Calculated properties

PET-OMAD-S (machine-learned potential) run on HfSn₂ZrS₈ (No. 12) (remark: without LO-TO splitting) finished: top optical phonon = 325 cm⁻¹
r²SCAN run on Mn₃Sn₂ (No. 62), -1.5% biaxial strain in the (001) plane finished: density of states within about 0.4 eV of the Fermi level = 0.640 states/eV per atom, spin polarisation near the Fermi level = -28.63 %, largest spin moment on one atom = 3.242 μB [measured: unstrained Mn3Sn2 (Pnma): ordered moment = 3 μB (powder, for Mn, neutron diffraction at low temperature)]